Computed values

DFT-PBEsol run on ordered Sn0.25Si0.75C (P-43m, cubic), +1% [111] uniaxial strain (remark: without LO-TO splitting) finished: ω_max(Γ) = 776 cm-1
PET-OMat-S (machine-learned potential) run on ordered Hf0.75Zr0.25N (Pm-3m, cubic) (remark: without LO-TO splitting) finished: ω_max(Γ) = 497 cm-1
PET-MAD-S 1.6 (machine-learned potential) run on Ag3In3PbSb (Pm, monoclinic) (remark: without LO-TO splitting) finished: ω_max(Γ) = 168 cm-1
DFT-r2SCAN run on rutile (TiO2), (001)-plane biaxial strain: +0.75% (remark: without LO-TO splitting) finished: ω_max(Γ) = 797 cm-1 [measured: unstrained TiO2 (rutile, P42/mnm): highest zone-centre phonon = 826 cm⁻¹ (B2g, highest Raman-active mode)]
EAM (force field) run on FeTi (Pm-3m) (remark: without LO-TO splitting) finished: ω_max(Γ) = 267 cm-1
SevenNet-0 (machine-learned potential) run on wurtzite GaN (P63mc) (remark: without LO-TO splitting) finished: ω_max(Γ) = 633 cm-1 [measured: highest zone-centre phonon = 692 cm⁻¹ (300 K, inelastic x-ray scattering)]
PET-MAD-S 1.6 (machine-learned potential) run on ZrMoS5 (I4mm, tetragonal) (remark: without LO-TO splitting) finished: ω_max(Γ) = 490 cm-1
DFT (LDA) run on vacancy-ordered double perovskite Cs2SnCl6 (remark: without LO-TO splitting) finished: ω_max(Γ) = 302 cm-1 [measured: highest zone-centre phonon = 308 cm⁻¹ (vacancy-ordered double perovskite, powder, Raman spectroscopy)]
DFT-PBEsol run on YScAlN3 (Imm2, orthorhombic) (remark: without LO-TO splitting) finished: ω_max(Γ) = 604 cm-1
DFT-r2SCAN run on SrAuAs (P63/mmc), +3% biaxial strain in the (10-10) plane, other dimensions held (remark: without LO-TO splitting) finished: ω_max(Γ) = 137 cm-1
DFT-PBE run on Ag4CuAuIn2 (Pmm2) (remark: without LO-TO splitting) finished: ω_max(Γ) = 158 cm-1
MACE-MPA-0 (machine-learned potential) run on InSb (P63mc, hexagonal), in the unit cell of GaSb (remark: without LO-TO splitting) finished: ω_max(Γ) = 227 cm-1 [measured: unstrained InSb (F-43m): highest zone-centre phonon = 184.8 cm⁻¹]